Calculated properties

Formula, Symmetry, System, Theory, Cell volume per atom [A^3/atom], observed
tetragonal AlNaSi, #129, +2% biaxial strain parallel to (001), SevenNet-0 (machine-learned potential), 21.6, unstrained AlNaSi (P4/nmm): volume 21.03 Å³/atom (diffraction)
trigonal CaSb2Zn2, #164, -, SevenNet-l3i5 (machine-learned potential), 26.2, volume 25.50 Å³/atom (diffraction)
zinc-blende AlAs, F-43m, at 1 GPa, rVV10, 23.6, AlAs (F-43m) at ambient pressure: volume 22.67 Å³/atom (diffraction)
tetragonal AgAl3, #139, -, EAM (force field), 16.7, -
monoclinic AlB3N4, #8, -, PBEsol, 7.0, -
face-centered cubic Au, -, -1% biaxial strain parallel to (001), EAM (force field), 16.9, unstrained Au (Fm-3m): volume 16.96 Å³/atom (diffraction)
infinite-layer CaCuO2, -, +1% biaxial strain parallel to (100), PBE+D3(BJ), 11.8, -
inverse perovskite InLa3N, -, -, PBEsol, 26.0, volume 26.96 Å³/atom (diffraction)
cubic BiLi3, -, -, PET-MAD-S 1.6 (machine-learned potential), 18.7, -
CdCl2-type Br2Cd, -, +4.5% uniaxial deformation along [11-20], PBE+D3(BJ), 29.5, -
cubic RuTe2, #205, -, PBE, 22.3, volume 21.75 Å³/atom (diffraction)
trigonal La2Se3, #164, -, PBE, 30.5, -
rock-salt BaS, Fm-3m, -0.75% biaxial strain in the (111) plane, PBEsol, 31.6, unstrained BaS (Fm-3m): volume 32.58 Å³/atom (diffraction)
beta-brass (CuZn), #221, -, LDA, 11.8, volume 12.77 Å³/atom (diffraction)
B2 AlIr, -, under 6 GPa pressure, PBEsol, 13.1, -
cubic Ga3Rh, #221, -, optB88-vdW, 15.5, Ga3Rh (Cmc21): volume 15.56 Å³/atom (diffraction)